Simulation summary

GaAl3BAs5 in R3m was studied in SevenNet-l3i5 (machine-learned potential), where its average volume per atom equals 21.7 A^3/atom. Within HISS, Ga1 O1 Sn2 in R3m is found to have an average volume per atom of 21.4 A^3/atom. Within AM05, In3BAsSb3 in R3m is found to have an average volume per atom of 29.4 A^3/atom. Bi2 O6 Zn1 Zr1 in R3 was studied in r²SCAN, where its average volume per atom equals 13.8 A^3/atom. YHfNb2Ge2 in P4mm was studied in BEEF-vdW, where its average volume per atom equals 19.8 A^3/atom. Within HISS, Cu3 Sc1 in Fm-3m is found to have an average volume per atom of 14.5 A^3/atom. Within PET-OMat-S (machine-learned potential), zinc-blende GaAs in F-43m (+4.5% uniaxial strain along [001]) is found to have an average volume per atom of 24.3 A^3/atom. Experiment gives unstrained GaAs (F-43m) a volume of 22.59 Å³/atom (diffraction). Within r²SCAN, Ag1 Cd2 Zn1 in P4mm is found to have an average volume per atom of 18.3 A^3/atom. Within rev-vdW-DF2, Ge2 Ta1 in I4/mmm is found to have an average volume per atom of 16.2 A^3/atom. Experimentally, Ge2 Ta1 (P6222) has a volume of 15.79 Å³/atom (diffraction). Au4 Ba2 Cd1 Mg1 Zn4 in C2/m was studied in PET-OMat-S (machine-learned potential), where its average volume per atom equals 23.4 A^3/atom. Within PET-MAD-S 1.6 (machine-learned potential), N1 Zr6 in P-31m is found to have an average volume per atom of 20.9 A^3/atom. Within GFN1-xTB (tight binding), C1 Ge3 Si4 in Amm2 is found to have an average volume per atom of 20.2 A^3/atom. Within r²SCAN, NbV2Au9 in P-3m1 is found to have an average volume per atom of 17.5 A^3/atom. P1 Se1 Ta1 in Immm was studied in HSE06, where its average volume per atom equals 17.2 A^3/atom. Within PET-MAD-S 1.6 (machine-learned potential), Ga1 Rh1 S1 in Pmn21 (-1% uniaxial strain along [010]) is found to have an average volume per atom of 16.2 A^3/atom. Zn5Hg2S6Se in Imm2 was studied in PET-OMat-S (machine-learned potential), where its average volume per atom equals 22.4 A^3/atom. ordered GaP0.5As0.5 in Cm was studied in PBEsol, where its average volume per atom equals 21.3 A^3/atom. BaPdSe in Cmcm was studied in SevenNet-0 (machine-learned potential), where its average volume per atom equals 26.8 A^3/atom. Within PBEsol, Cd1 Hg4 Te8 Zn3 in R3m is found to have an average volume per atom of 31.9 A^3/atom. Within r2SCAN+D3(BJ), As1 Ba1 Mg1 P1 Sr1 in Cmc21 is found to have an average volume per atom of 29.1 A^3/atom. Mg2Cu3In in Cmmm was studied in HSE06, where its average volume per atom equals 16.0 A^3/atom. Cd3Zn2Se3Te2 in Cm was studied in r²SCAN, where its average volume per atom equals 28.6 A^3/atom. Within r²SCAN, As3 Li4 P1 Zn4 in Cm is found to have an average volume per atom of 16.2 A^3/atom. ZnAg2SiS4 in Pmn21 was studied in PBEsol, where its average volume per atom equals 20.1 A^3/atom.